{"formula": "tetragonal Sr2SiO4", "sg": "I4/mmm, tetragonal", "xc": "r²SCAN+D3(BJ)", "remark": "without LO-TO splitting", "highest-frequency Γ mode without LO–TO splitting [cm^-1]": 632}
{"formula": "tetragonal Sr2PdAuN", "sg": "P4/mmm, tetragonal", "xc": "HSE06", "shear modulus (VRH average) [GPa]": 35.04, "VRH-averaged elastic modulus E [GPa]": 88.77, "C11 [GPa]": 107.2, "C12 [GPa]": 26.31, "C13 [GPa]": 31.42, "C33 [GPa]": 202.8}
{"formula": "cubic LuIrCoIn", "sg": "F-43m, cubic", "xc": "PBEsol", "C44 [GPa]": 88.42, "polycrystalline Poisson's ratio ν (Hill average)": 0.313, "polycrystalline longitudinal elastic wave velocity vl [km/s]": 4.277, "polycrystalline transverse sound velocity [km/s]": 2.231, "Debye temperature from elastic constants [K]": 292.4}
{"formula": "orthorhombic TaCo3", "sg": "Pmmn, orthorhombic", "xc": "MACE-MPA-0 (machine-learned potential)", "V/N [A^3/atom]": 12.2, "measured": "TaCo3 (Pm-3m): volume 12.36 Å³/atom (diffraction)"}
{"formula": "FrInO2", "sg": "I-42d", "case": "+1% uniaxial strain along [100]", "xc": "PBEsol", "E_strained − E_unstrained [meV atom⁻¹]": 0.385, "axial stress under uniaxial loading (tensile positive) [GPa]": 0.624}
{"formula": "CuTlTe2", "sg": "I-42d", "case": "-1% biaxial strain in the (001) plane", "xc": "PET-MAD-S 1.6 (machine-learned potential)", "E_strained − E_unstrained [meV atom⁻¹]": 0.931, "average in-plane normal stress (+ tensile, − compressive) [GPa]": -0.470}
{"formula": "cubic TaInF6", "sg": "Fm-3m, cubic", "xc": "HSE06", "V/N [A^3/atom]": 26.7}
{"formula": "orthorhombic B3AlN3As", "sg": "Amm2, orthorhombic", "case": "at p = 1.5 GPa", "xc": "OFR2", "V/N [A^3/atom]": 9.0}
{"formula": "C15 NbCr2", "xc": "BEEF-vdW", "frequency of the lowest Γ-point optical mode (negative values denote imaginary frequencies) [cm^-1]": 189.8}
{"formula": "orthorhombic Cs4CuAu2Ag", "sg": "Pmm2, orthorhombic", "xc": "r²SCAN+SOC", "calculated band gap Eg [eV]": 0.00}
{"formula": "trigonal Cs6OTe2", "sg": "P-3m1, trigonal", "xc": "AM05", "remark": "doubtful", "direction-averaged hole mass mh (harmonic mean) [m_e]": 1.341}
{"formula": "Ta2ZrC3", "sg": "Immm", "xc": "MACE-MPA-0 (machine-learned potential)", "V/N [A^3/atom]": 11.7}
{"formula": "cubic TiMnIrSn", "sg": "F-43m, cubic", "xc": "r²SCAN+rVV10", "conduction-band effective mass [m_e]": 0.66}
{"formula": "tetragonal MgPd4Zn2Ga", "sg": "P4/mmm, tetragonal", "xc": "r²SCAN+SOC", "density of states N(E) averaged over approximately EF ± 0.2 eV [states/eV per atom]": 0.287}
{"formula": "tetragonal K4SeTe", "sg": "P4/mmm, tetragonal", "xc": "GW (G0W0 from r²SCAN)", "calculated minimum vertical band gap [eV]": 3.824}
{"formula": "trigonal Zr4TiHfN6", "sg": "P3m1, trigonal", "xc": "r2SCAN", "heat of formation [eV atom⁻¹]": -1.92}
{"formula": "LaAgSb", "sg": "P63/mmc", "xc": "rSCAN", "heat of formation [eV atom⁻¹]": -0.85}
{"formula": "In5P2As3", "sg": "I-4m2", "xc": "r²SCAN-L", "remark": "doubtful: the gap is so narrow that the bands may be inverted", "direction-averaged hole mass mh (harmonic mean) [m_e]": 0.060}
{"formula": "hexagonal HfZr2", "sg": "P6/mmm, hexagonal", "xc": "rev-vdW-DF2", "calculated band gap Eg [eV]": 0.00, "measured": "HfZr2 (phase not stated): band gap 0 eV (a metal, no gap)"}
{"formula": "tetragonal YInN2", "sg": "I41/amd, tetragonal", "case": "constrained to the ScInN2 lattice", "xc": "r2SCAN", "mean NN distance [Å]": 2.266, "average Y-site bond length (6 nearest neighbors) [Å]": 2.306}
{"formula": "tetragonal SrAgPtSi2", "sg": "I-4m2, tetragonal", "xc": "SevenNet-l3i5 (machine-learned potential)", "shear modulus (VRH average) [GPa]": 32.89, "VRH-averaged elastic modulus E [GPa]": 88.39, "C11 [GPa]": 138.6, "C12 [GPa]": 52.36, "C13 [GPa]": 82.73, "C33 [GPa]": 143.5}
{"formula": "orthorhombic V5Pt", "sg": "Cmmm, orthorhombic", "xc": "HSE06", "remark": "doubtful: it includes the strain energy of another functional's geometry", "heat of formation [eV atom⁻¹]": -0.33}
{"formula": "monoclinic PdAuO2", "sg": "C2/m, monoclinic", "xc": "PBEsol", "V/N [A^3/atom]": 13.7}
{"formula": "hexagonal Mg2RuSn", "sg": "P63/mmc, hexagonal", "xc": "PBEsol", "K0 [GPa]": 92}
{"formula": "trigonal Cd4Hg4S7Se", "sg": "P3m1, trigonal", "xc": "r²SCAN-L", "remark": "doubtful: the gap is so narrow that the bands may be inverted", "direction-averaged hole mass mh (harmonic mean) [m_e]": 0.152}
{"formula": "hexagonal NaCdSb", "sg": "P63/mmc, hexagonal", "xc": "HSE06", "mass density [g/cm³]": 4.964, "mean NN distance [Å]": 3.017, "unit-cell edge length a [Å]": 4.797, "average Na-site bond length (12 nearest neighbors) [Å]": 3.511}
{"formula": "tetragonal Mg4Mn4Si3Ge", "sg": "I4mm, tetragonal", "case": "uniaxial strain ε = +1.5% along [110]", "xc": "HISS", "remark": "not the ground state; doubtful", "V/N [A^3/atom]": 18.7}
{"formula": "LiBaAlBi2", "sg": "I-4m2", "xc": "HSE06", "remark": "doubtful: it includes the strain energy of another functional's geometry", "heat of formation [eV atom⁻¹]": -0.67}
{"formula": "monoclinic Hg3MgSSe3", "sg": "Pm, monoclinic", "xc": "r2SCAN", "remark": "doubtful: the gap is so narrow that the bands may be inverted", "conduction-band effective mass [m_e]": 0.04}
{"formula": "tetragonal GaAlN2", "sg": "P-4m2, tetragonal", "case": "at p = 10 GPa", "xc": "HSE06", "calculated band gap Eg [eV]": 4.42}
{"formula": "rhombohedral B5Bi2As2Sb", "sg": "R3m, rhombohedral", "case": "biaxial ε∥ = -1%, (0001) plane", "xc": "PBEsol", "frequency of the lowest Γ-point optical mode (negative values denote imaginary frequencies) [cm^-1]": 49.68}
{"formula": "tetragonal HfZrMoCo", "sg": "P4mm, tetragonal", "xc": "SCAN", "net spin moment [Bohr magnetons per atom]": 0.10}